Computed values

Within DFT (LDA), hexagonal YAlO3 (P63/mmc) (at 4 GPa) is found to have a volume of 11.2 Å³/atom. As measured, YAlO3 (P63/mmc) at ambient pressure has a volume of 12.34 Å³/atom (diffraction).
Within DFT (PBEsol), wurtzite InAs (P63mc) is found to have a volume of 28.2 Å³/atom. Experimentally, InAs (F-43m) has a volume of 27.79 Å³/atom (diffraction).